CdSiCl6, 2D sheet by MACE-MPA-0 (machine-learned potential) (remark: without LO-TO splitting) → highest Γ-point phonon frequency 387 cm-1
NbCrCN (P3m1, #156) by PBE (remark: without LO-TO splitting) → highest Γ-point phonon frequency 702 cm-1
rutile tin dioxide by PBE (remark: without LO-TO splitting) → highest Γ-point phonon frequency 707 cm-1; vs measured: highest zone-centre phonon = 782 cm⁻¹ (rutile, single crystal, B2g, Raman active)
Hg4Zn4S3Te5 (P3m1) by Stillinger-Weber (force field) (remark: without LO-TO splitting) → highest Γ-point phonon frequency 433 cm-1
hexagonal La2O3 (P-3m1), -1.6% biaxial strain in the (0001) plane by PBEsol (remark: without LO-TO splitting) → highest Γ-point phonon frequency 442 cm-1; vs measured: unstrained La2O3 (P-3m1): highest zone-centre phonon = 408 cm⁻¹ (single crystal, Raman spectroscopy)
HfMoCN (P3m1, #156) by PET-OMAD-S (machine-learned potential) (remark: without LO-TO splitting) → highest Γ-point phonon frequency 725 cm-1
rock-salt cesium fluoride (Fm-3m, #225) by r²SCAN (remark: without LO-TO splitting) → highest Γ-point phonon frequency 127 cm-1; vs measured: CsF (Fm-3m): highest zone-centre phonon = 127 cm⁻¹ (film, far-infrared transmission)
SnSi3C2Ge2 (P3m1, #156) by revPBE+D3(BJ) (remark: without LO-TO splitting) → highest Γ-point phonon frequency 735 cm-1
LiBiO3 (lithium bismuthate) (R-3, #148) by SevenNet-l3i5 (machine-learned potential) (remark: without LO-TO splitting) → highest Γ-point phonon frequency 578 cm-1
L12 Fe3Ge by LDA (remark: without LO-TO splitting) → highest Γ-point phonon frequency 298 cm-1
Ba2TiPbO6 (Fm-3m, #225) by WC (remark: without LO-TO splitting) → highest Γ-point phonon frequency 740 cm-1
Ba3ZrOsO7 (I4mm, #107) by SevenNet-0 (machine-learned potential) (remark: without LO-TO splitting) → highest Γ-point phonon frequency 623 cm-1
rutile titanium dioxide (P4_2/mnm, #136), (001) plane strained biaxially by +0.5% by GFN1-xTB (tight binding) (remark: without LO-TO splitting) → highest Γ-point phonon frequency 659 cm-1; vs measured: unstrained TiO2 (rutile, P42/mnm): highest zone-centre phonon = 826 cm⁻¹ (Raman-active B2g mode)
GaBN2 (P3m1, #156) by MACE-MPA-0 (machine-learned potential) (remark: without LO-TO splitting) → highest Γ-point phonon frequency 990 cm-1
La2FeAlO6 (P4/mmm) by SevenNet-0 (machine-learned potential) (remark: without LO-TO splitting) → highest Γ-point phonon frequency 646 cm-1
In2AlAs3 (I-4m2) by PBE (remark: without LO-TO splitting) → highest Γ-point phonon frequency 333 cm-1
CSi2N4 (P2_1/m, #11), +2% axial strain along [010] at fixed cross-section by PBEsol (remark: without LO-TO splitting) → highest Γ-point phonon frequency 1186 cm-1
Nb2Se5 (Pmmn, #59) by SevenNet-0 (machine-learned potential) (remark: without LO-TO splitting) → highest Γ-point phonon frequency 304 cm-1
SrAl2ZrO6 (I-42m, #121) by rigid-ion Morse (force field) (remark: without LO-TO splitting) → highest Γ-point phonon frequency 886 cm-1
Fe2Co3Ni3 (Pmc2_1, #26) by MACE-MPA-0 (machine-learned potential) (remark: without LO-TO splitting) → highest Γ-point phonon frequency 248 cm-1
CoPtNi2 (R-3m, #166) by PET-OMat-S (machine-learned potential) (remark: without LO-TO splitting) → highest Γ-point phonon frequency 282 cm-1
Ti5Nb (Pmmm, #47) by PET-MAD-S 1.6 (machine-learned potential) (remark: doubtful: it relaxed to a cell whose proportions differ from the given one's by over 8%; without LO-TO splitting) → highest Γ-point phonon frequency 204 cm-1
GeSnS2Se2, 2D sheet, fixed ZrSnS2Se2 cell by PBEsol (remark: without LO-TO splitting) → highest Γ-point phonon frequency 329 cm-1
CdHgSSe (P3m1, #156), uniaxially strained by +1.6% along [0001] by PBEsol (remark: without LO-TO splitting) → highest Γ-point phonon frequency 252 cm-1